{"formula": "monoclinic zinc vanadium oxide (ZnV₂O₆)", "sg": "No. 12", "case": "in the unit cell of CdV₂O₆", "xc": "PBEsol", "computed bandgap energy [eV]": 2.28, "measured": "unstrained ZnV2O6 (C2/m): band gap 2.09 eV (powder, diffuse reflectance)"}
{"formula": "orthorhombic Rb-Cd-Pb compound Rb₂CdPb", "sg": "No. 63", "xc": "r2SCAN", "heat of formation [eV per atom]": -0.27}